crystal; space group; system; method; remark; result; measured
WAg; Pm-3m; -; WC; -; "density of states within about 0.2 eV of the Fermi level 1.219 states/eV per atom; mean Fermi velocity 3.899 10⁵ m/s"; -
LaCrO3; Pm-3m; -; GGA-PBEsol; not the ground state; "density 6.975 g/cm³; mean distance to the nearest neighbour 2.082 Å; lattice constant a 3.846 Å; mean distance from the Cr site to its 6 nearest neighbours 1.923 Å"; "a = 3.9 Å (diffraction); LaCrO3 (Pnma): density 6770 kg/m³ (298 K, from lattice constants)"
wurtzite CuCl; P63mc; +1.6% uniaxial strain along [1-100]; revPBE; -; "hole mass (harmonic mean over directions) 1.350 m_e; energy relative to the unstrained cell 0.399 meV/atom; uniaxial stress, positive in tension 0.380 GPa"; unstrained CuCl (F-43m): hole mass 2 m_e (from emission band temperature shift, exciton-electron collision emission)
cubic BAs; F-43m; -; r2SCAN+rVV10; -; bulk modulus 143 GPa; bulk modulus 148 GPa (zinc blende)
AuBr (gold monobromide); Fm-3m, #225; -; r²SCAN; -; "density of states within about 0.2 eV of the Fermi level 0.277 states/eV per atom; mean Fermi velocity 4.022 10⁵ m/s"; -
Pb3SnSeTe3; P4/mmm, #123; -; GGA-PBE; without LO-TO splitting; highest zone-center phonon frequency 113 cm-1; -
C11b niobium disilicide; -; +1% (001) biaxial strain; DFT-LDA; -; strain normal to the (001) plane -0.475 %; -
CuInTe2 (copper indium telluride); R3m, #160; -1.6% (0001) biaxial strain; PET-OMAD-S (machine-learned potential); -; volume 28.9 Å³/atom; unstrained CuInTe2 (I-42d): volume 29.33 Å³/atom (diffraction)
NiAg2Cu4; I4mm, #107; -4.5% (001) biaxial strain, out-of-plane dimension fixed; revTPSS; -; density of states within about 0.2 eV of the Fermi level 0.336 states/eV per atom; -
Ag2Cu2Al; Immm, #71; -1.2% (100) biaxial strain; r²SCAN; -; computed band gap 0.00 eV; -
Pb2BiTaO6; Amm2, #38; +0.5% (001) biaxial strain; GGA-PBEsol; -; "lattice constant a 8.107 Å; lattice constant b 6.362 Å; lattice constant c 6.460 Å; density 8.974 g/cm³; mean distance to the nearest neighbour 2.071 Å; shortest distance from Ta to its first shell of neighbours 1.849 Å"; -
HfV4Bi9; P4/n, #85; -; GGA-PBE; -; largest spin moment on one atom 2.040 μB; -
CuZnSSe; P3m1; +2% biaxial strain in the (10-10) plane, other dimensions held; SevenNet-l3i5 (machine-learned potential); -; "energy relative to the unstrained cell 7.283 meV/atom; mean in-plane stress, positive in tension 2.746 GPa"; -
KH (potassium hydride); Fm-3m, #225; -; GGA-PBEsol; -; "shear modulus (Hill average) 11.13 GPa; Young's modulus (Hill average) 26.67 GPa; elastic constant C11 31.88 GPa; elastic constant C12 6.12 GPa; elastic constant C44 10.10 GPa"; -
ScCu2InO4; C2/m; -1.5% biaxial strain in the (010) plane; DFT-LDA; -; "energy relative to the unstrained cell 5.787 meV/atom; mean in-plane stress, positive in tension -4.812 GPa"; -
WReTe4; P-6m2; at 1 GPa; rSCAN; -; net magnetic moment 0.16 μB/atom; -
Hf2CN; Cm; -; DFT-LDA; -; computed band gap 0.00 eV; -
Mo5As4; I4/m, #87; -; GGA-PBE; -; density of states within about 0.2 eV of the Fermi level 0.460 states/eV per atom; -
ordered Mg0.5Hg0.5I2; P-4m2, #115; -; PBE+D3(BJ); doubtful; lattice constant a 4.360 Å; -
ordered Mg0.5Zn0.5WO4; P2, #3; -; GGA-PBE; -; bulk modulus 136 GPa; -
Ba2LaSbO6; R-3, #148; +2% (0001) biaxial strain, out-of-plane dimension fixed; GGA-PBE; -; computed band gap 3.52 eV; -
YGaAl2N4; P-42m; -; GGA-PBEsol; -; formation energy -1.13 eV/atom; -
YScInN3; Imm2, #44; cell parameters taken from YScGaN3; WC; -; hole mass (harmonic mean over directions) 0.542 m_e; -
WGeSi; I4mm; -; PET-OMat-S (machine-learned potential); -; bulk modulus 188 GPa; -